{"compound": "Ti2Fe4SnC", "space_group": "P4/mmm", "system": "under an applied pressure of 10 GPa", "method": "SevenNet-l3i5 (machine-learned potential)", "remark": "doubtful: it relaxed to a cell whose proportions differ from the given one's by over 8%", "lowest optical phonon at the zone centre (negative if imaginary) [cm⁻¹]": -287.3}
{"compound": "Sn4C3Ge", "space_group": "P3m1", "method": "PW91", "density of states within about 0.2 eV of the Fermi level [states/eV per atom]": 0.240}
{"compound": "hcp Ni", "space_group": "P63/mmc", "method": "GGA-PBEsol", "density [g/cm³]": 9.367, "mean distance to the nearest neighbour [Å]": 2.447, "lattice constant a [Å]": 2.447, "lattice constant c [Å]": 4.014, "shortest distance from Ni to another atom [Å]": 2.447, "measured": "a = 2.5, c = 4.09 Å (hexagonal, condensed from nickel vapour); Ni (Fm-3m): density 8890 kg/m³ (298 K, 99.6% Ni)"}
{"compound": "WZrS4", "space_group": "P1", "method": "GGA-PBE", "energy relative to the I-4 order [meV/atom]": -60.59}
{"compound": "NaLiSe2", "space_group": "P-3m1", "method": "LAK", "mean electron effective mass [electron masses]": 0.37}
{"compound": "VSe2", "system": "sheet", "method": "PW91", "remark": "doubtful", "net magnetic moment [μB per atom]": 0.21}
{"compound": "NbSSe", "system": "freestanding sheet", "method": "GGA-PBE", "formation energy [eV per atom]": -0.95}
{"compound": "InGaN2", "space_group": "P3m1", "system": "+1% uniaxial strain along [0001], other dimensions held", "method": "HSE06@PBE", "calculated band gap [eV]": 1.20, "measured": "In0.5Ga0.5N (alloy, wurtzite, P63mc): band gap 1.75 eV (film, 295 K, optical absorption)"}
{"compound": "Au3Pb", "space_group": "Pmmn", "method": "GGA-PBE", "calculated band gap [eV]": 0.00}
{"compound": "GaB5As6", "space_group": "Pmm2", "method": "DFT-LDA", "mean electron effective mass [electron masses]": 0.29}
{"compound": "CsPbFBr2", "space_group": "P4/mmm", "system": "-0.75% uniaxial strain along [110]", "method": "GGA-PBE", "mean electron effective mass [electron masses]": 0.26}
{"compound": "LiAgTa2O6", "space_group": "R3", "method": "GGA-PBEsol", "remark": "without LO-TO splitting", "highest zone-center phonon frequency [cm⁻¹]": 903}
{"compound": "HfW2N3", "space_group": "P-3m1", "method": "GGA-PBE", "density [g/cm³]": 15.16, "mean distance to the nearest neighbour [Å]": 2.183, "lattice constant a [Å]": 3.082, "lattice constant c [Å]": 7.829, "mean distance from the W site to its 6 nearest neighbours [Å]": 2.208}
{"compound": "Mg2Ti3O8", "space_group": "P6_3mc", "method": "SevenNet-l3i5 (machine-learned potential)", "volume [Å³ per atom]": 11.2}
{"compound": "Mn3Ru3In2C2", "space_group": "P-4m2", "method": "MACE-MPA-0 (machine-learned potential)", "lowest optical phonon at the zone centre (negative if imaginary) [cm⁻¹]": 72.09}
{"compound": "Mg2GaAl3O8", "space_group": "Cm", "method": "mBJ", "calculated smallest direct gap [eV]": 5.529}
{"compound": "MoSeTe", "system": "freestanding sheet", "method": "HSE06 hybrid DFT", "calculated smallest direct gap [eV]": 1.908}
{"compound": "Ni2AuSn", "space_group": "F-43m", "method": "WC", "density of states within about 0.2 eV of the Fermi level [states/eV per atom]": 0.611, "mean Fermi velocity [10⁵ m/s]": 5.844}
{"compound": "CaF2", "space_group": "P4/mmm", "method": "GGA-PBEsol", "energy relative to the Pnma structure [meV/atom]": 198.0}
{"compound": "KBiZr2O6", "space_group": "C2/m", "system": "+1.5% biaxial strain in (010), no Poisson relaxation", "method": "r2SCAN meta-GGA", "energy relative to the unstrained cell [meV/atom]": 5.108, "mean in-plane stress, positive in tension [GPa]": 2.909}
{"compound": "MgB2Si2", "space_group": "Pnnm", "method": "MACE-MPA-0 (machine-learned potential)", "bulk modulus [GPa]": 115}
{"compound": "RbLuSe2", "space_group": "R-3m", "system": "+2.25% shear strain between [11-20] and [1-100]", "method": "GGA-PBE", "energy relative to the unstrained cell [meV/atom]": 1.272, "shear stress [GPa]": 0.604}
{"compound": "WMoS3Se", "space_group": "P3m1", "method": "PBE+D3(BJ)", "lattice constant a [Å]": 3.181, "lattice constant c [Å]": 12.28, "density [g/cm³]": 7.018, "mean distance to the nearest neighbour [Å]": 2.425, "shortest distance from S to its first shell of neighbours [Å]": 2.398, "longest distance from S to its first shell of neighbours [Å]": 2.414}
{"compound": "LaYO3", "space_group": "P3m1", "system": "+1.2% uniaxial strain along [1-100]", "method": "GGA-PBE", "volume [Å³ per atom]": 15.2}
{"compound": "WMo5N6", "space_group": "C2/m", "system": "+1% uniaxial strain parallel to [001]", "method": "GGA-PBEsol", "lattice constant a [Å]": 14.66, "lattice constant b [Å]": 2.823, "lattice constant c [Å]": 5.722, "density [g/cm³]": 10.48, "mean distance to the nearest neighbour [Å]": 2.161, "shortest distance from W to its first shell of neighbours [Å]": 2.157}
{"compound": "Bi8Se3P", "space_group": "P3m1", "method": "rVV10", "volume [Å³ per atom]": 31.7}
{"compound": "Hf2NbNiSi4", "space_group": "Pm", "method": "r2SCAN meta-GGA", "formation energy [eV per atom]": -0.53}
{"compound": "Ta2NbW2C5", "space_group": "C2/m", "method": "GGA-PBEsol", "density of states within about 0.2 eV of the Fermi level [states/eV per atom]": 0.393}
{"compound": "GaAl2P3", "space_group": "Cmc2_1", "system": "ordered, space group Cmc21, 44% unlike pairs", "method": "GFN1-xTB (tight binding)", "volume [Å³ per atom]": 21.8}
{"compound": "Sr3V2O8", "space_group": "R-3m", "method": "GGA-PBEsol", "volume [Å³ per atom]": 13.8, "measured": "volume 14.10 Å³/atom (diffraction)"}
{"compound": "InGaTe3", "space_group": "Cm", "method": "PET-MAD-S 1.6 (machine-learned potential)", "remark": "doubtful: it relaxed to a cell whose proportions differ from the given one's by over 8%", "formation energy [eV per atom]": -0.32}
{"compound": "Ba2ScNbO6", "space_group": "P4/mmm", "system": "+3% strain along the [110] axis, no transverse cell relaxation", "method": "r2SCAN meta-GGA", "remark": "doubtful", "hole mass (harmonic mean over directions) [m_e]": 1.677}